First-principles data

Within hybrid DFT (HSE06), ScCuS₂ (space group #122) is found to have a theoretical smallest valence-to-conduction band gap at the same k-point of 2.532 eV. Measurements on ScCuS2 (P3m1) find a smallest direct gap of 2.3 eV (optical absorption).
WNa₃O₃F₃ (space group #146) was studied in DFT (LDA), where its theoretical smallest valence-to-conduction band gap at the same k-point equals 4.719 eV.
AlGa₂InSb₄ (space group #111) was studied in GW (G₀W₀@r2SCAN), where its theoretical smallest valence-to-conduction band gap at the same k-point equals 0.847 eV.
Al₃InP₂As₂ (space group #160) (under an applied pressure of 2 GPa) was studied in r2SCAN+D3(BJ), where its theoretical smallest valence-to-conduction band gap at the same k-point equals 2.300 eV.
Au2ZnSiS4 (space group I-4) was studied in LC-ωPBE, where its theoretical smallest valence-to-conduction band gap at the same k-point equals 6.845 eV.
Within mBJ, monoclinic gallium oxide ((001) plane strained biaxially by -4.5%) is found to have a theoretical smallest valence-to-conduction band gap at the same k-point of 4.882 eV. In the lab, unstrained Ga2O3 (β, C2/m) shows a smallest direct gap of 4.9 eV (ARPES).
Within hybrid DFT (HSE06), NaHg2GaS4 (space group I-42m) (on the lattice of AgHg2GaS4) is found to have a theoretical smallest valence-to-conduction band gap at the same k-point of 1.897 eV.
Within hybrid DFT (HSE06), ZrCaN₂ (space group #166) ((0001) plane strained biaxially by +0.5%) is found to have a theoretical smallest valence-to-conduction band gap at the same k-point of 2.179 eV.
TiBaN₂ (space group #122) was studied in DD-r2SCANH, where its theoretical smallest valence-to-conduction band gap at the same k-point equals 3.064 eV.
Within hybrid DFT (HSE06), ZrIrSb (space group F-43m) (on the lattice of ZrIrBi) is found to have a theoretical smallest valence-to-conduction band gap at the same k-point of 1.922 eV. As measured, unstrained ZrIrSb (F-43m) has a smallest direct gap of 1.9 eV (powder, diffuse reflectance).
Al4SnSiTe2 (space group I-4) (on the lattice of Al4SnSiSe2) was studied in DFT-PBEsol, where its theoretical smallest valence-to-conduction band gap at the same k-point equals 0.731 eV.
Within r2SCAN+SOC, Zn₄SSeTe₂ (space group #8) is found to have a theoretical smallest valence-to-conduction band gap at the same k-point of 0.612 eV.
Within PBE0, magnesium cyanamide (space group #166) ((112̄0) plane strained biaxially by +1%) is found to have a theoretical smallest valence-to-conduction band gap at the same k-point of 6.631 eV.
Within HSE06+D3(BJ), GaInS₂ (space group #160) (under uniaxial strain of +0.5% in the [0001] direction) is found to have a theoretical smallest valence-to-conduction band gap at the same k-point of 2.016 eV, an elastic strain energy of 0.078 meV atom⁻¹ and an applied uniaxial stress (σ > 0 for tension) of 0.209 GPa.
Within r2SCAN+D3(BJ), CaRbSbBr₆ (space group #149) is found to have a theoretical smallest valence-to-conduction band gap at the same k-point of 3.400 eV.
α-silver aluminate was studied in DFT-PBEsol, where its theoretical smallest valence-to-conduction band gap at the same k-point equals 2.808 eV.